DFT results

Task: estimate the DFT (PBEsol) result for the (11-20) facet of Hf6InN in No. 148 (slab thickness = 12.6 Å).
Answer: surface energy σ 2.1 J/m²

Q: What does DFT (r2SCAN) give for Ge substituting for Sn (site 2 of 2) in CdSn3Se4 in P4/mmm (1 in 12) (remark: doubtful: the cells may differ in a second way, such as a distortion that only some of them made, so their differences needn't come from the stated change)?
A: The ΔE_sub is 0.4 eV.

Q: What does hybrid DFT (HSE06) give for neutral nitrogen in an interstitial position (N_i) in Ti3In in No. 225 (32-atom supercell)?
A: The electronic density of states near the Fermi level (within about 0.4 eV) is 0.530 states/eV per atom, the spin polarization around the Fermi energy is -22.12 % and the highest spin magnetic moment among all atomic sites is 1.701 μ_B.

Task: estimate the rev-vdW-DF2 result for a neutral Mg vacancy in MgLaPt in P31m (27-atom cell).
Answer: electronic density of states near the Fermi level (within about 0.4 eV) 0.693 states/eV per atom

Q: What does DFT (PBEsol) give for In3Ga2AlAs6 in No. 5?
A: The E_form is -0.3 eV per atom.

Task: estimate the DFT (r2SCAN) result for Zr2V3Al in No. 166.
Answer: electronic density of states near the Fermi level (within about 0.4 eV) 1.484 states/eV per atom

Task: estimate the AM05 result for PbO2 in No. 62.
Answer: calculated band gap 0.0 eV
Experiment gives PbO2 (β, P42/mnm) an optical gap of 1.7 eV.

Q: What does DFT-LDA give for SrSbO3 in No. 146?
A: The effective mass of electrons is 1.14 mₑ.

Q: What does rVV10 give for a sheet of Sb2AsS2 in C2/m (2 layers)?
A: The calculated band gap is 0.6 eV.

Q: What does DFT (PBEsol) give for a neutral Se vacancy (site 1 of 2) in Cr4BiSe8 in R-3m (26-atom cell)?
A: The electronic density of states near the Fermi level (within about 0.4 eV) is 0.417 states/eV per atom, the spin polarization around the Fermi energy is 77.17 %, the net μ_spin per cell is 24.06 μ_B and the highest spin magnetic moment among all atomic sites is 3.086 μ_B.

Q: What does DFT (r2SCAN) give for Co substituting for Ni in MnNiZn6 in P4/mmm (1 in 4)?
A: The unit-cell edge length a is 5.340 angstrom, the lattice constant c is 3.705 angstrom, the mean dopant-site bond length (CN = 12) is 2.645 angstrom and the ΔV_atom/V_atom is 0.251 %.

Q: What does DFT (r2SCAN) give for a (001)-oriented film of Ag4SnSe5 (t ≈ 8 Å, outermost Sn atoms replaced with Ti)?
A: The electronic density of states near the Fermi level (within about 0.2 eV) is 0.420 states/eV per atom.

Q: What does DFT (PBEsol) give for MgCdSSe in No. 6 (remark: without LO-TO splitting)?
A: The top zone-centre optical mode is 336 cm-1.

Q: What does r2SCAN+SOC give for an aluminum atom occupying a tin lattice site (Al_Sn) in Nb4SnC2P in No. 187 (1 in every 4 substituted)?
A: The ΔE_sub is -0.3 eV.

Task: estimate the DFT (r2SCAN) result for PdBi2MnO6 in No. 146 (remark: not the ground state).
Answer: highest spin magnetic moment among all atomic sites 2.914 μ_B

Q: What does DFT (r2SCAN) give for a neutral La vacancy (site 2 of 2) in La3Pt2Si4 in C2/m (27-atom cell, from the pure elements)?
A: The formation energy E_f is 4.9 eV.

Q: What does DFT (r2SCAN) give for the (100) facet of HfPt2 in No. 139 (slab thickness = 8.6 Å)?
A: The mean nearest-neighbour distance is 2.711 angstrom, the slab thickness between the outermost nuclei is 6.667 angstrom and the closest atom–atom distance is 2.629 angstrom.

Task: estimate the DFT (r2SCAN) result for HfSnS3Se in No. 44.
Answer: calculated maximum gap around the Fermi energy 0.512 eV and calculated E_gap (HOMO-LUMO) 0.512 eV

Q: What does WC give for a neutral Ba vacancy in Ba2Ag3In4Ga in P-4m2 (30-atom cell)?
A: The electronic density of states near the Fermi level (within about 0.4 eV) is 0.554 states/eV per atom.

Task: estimate the DFT (r2SCAN) result for W2RuCuAl4 in Pmm2.
Answer: unit-cell edge length a 2.937 angstrom, b-axis length 4.345 angstrom and lattice constant c 8.920 angstrom

Task: estimate the r2SCAN+rVV10 result for an aluminum atom occupying a zinc lattice site (Al_Zn) in ZnBi2MnO6 in No. 146 (1 in every 4 substituted).
Answer: ΔE_sub -3.6 eV

Task: estimate the DFT (r2SCAN) result for the (001) facet of Ti2NbGe6 in No. 21 (slab thickness = 20.2 Å).
Answer: mean nearest-neighbour distance 2.639 angstrom, slab thickness between the outermost nuclei 18.30 angstrom and closest atom–atom distance 2.588 angstrom

Q: What does DFT (r2SCAN) give for neutral copper in an interstitial position (Cu_i) in Zn3InFeO6 in No. 160 (33-atom supercell) (remark: not the ground state)?
A: The electronic density of states near the Fermi level (within about 0.4 eV) is 0.092 states/eV per atom, the spin polarization around the Fermi energy is -73.06 %, the net μ_spin per cell is 14.09 μ_B and the highest spin magnetic moment among all atomic sites is 3.997 μ_B.

Q: What does MGGAC give for an ultrathin sheet of MgMoO4 in No. 15 (number of layers: 2)?
A: The ionization potential is 8.7 eV.

Q: What does DD-r2SCANH give for an iridium atom occupying a tantalum lattice site (Ir_Ta) in M'-YTaO4 (1 in every 4 substituted) (remark: doubtful)?
A: The calculated maximum gap around the Fermi energy is 2.462 eV.
Experimentally, YTaO4 (P2/c) has an optical gap of 5.1 eV (at an unstated temperature, from absorption and luminescence, on a powder).

Q: What does DFT (PBEsol) give for a rhenium atom occupying a zinc lattice site (Re_Zn) in chalcopyrite ZnGeAs2 (1 in every 8 substituted)?
A: The ΔE_sub is 2.6 eV.

Q: What does hybrid DFT (HSE06) give for a silicon atom occupying an aluminum lattice site (Si_Al) in Mn2CoAl in No. 216 (1 in every 8 substituted) (remark: doubtful: the moment doesn't fit the electron count, so bands are partly filled on this k-mesh)?
A: The calculated E_gap (HOMO-LUMO) is 0.000 eV, the net μ_spin per cell is 65.45 μ_B and the highest spin magnetic moment among all atomic sites is 3.777 μ_B.

Task: estimate the SCAN+rVV10 result for LiFeCl4 in I-4 (remark: doubtful: it includes the strain energy of another functional's geometry).
Answer: E_form -1.5 eV per atom

Task: estimate the mBEEF result for Cr3Si-type Nb3Pt.
Answer: electronic density of states near the Fermi level (within about 0.4 eV) 1.077 states/eV per atom

Q: What does hybrid DFT (HSE06) give for Ni substituting for Ag (site 3 of 4) in Ag2Cu3In in P3m1 (1 in 16)?
A: The electronic density of states near the Fermi level (within about 0.4 eV) is 0.259 states/eV per atom.

Task: estimate the DFT (r2SCAN) result for Pt2SnSb3 in No. 6.
Answer: electronic density of states near the Fermi level (within about 0.4 eV) 0.264 states/eV per atom

Q: What does HISS give for the (10-10) surface of Cu5In in P-62m (11.9 Å film) (remark: doubtful)?
A: The electronic density of states near the Fermi level (within about 0.2 eV) is 0.299 states/eV per atom.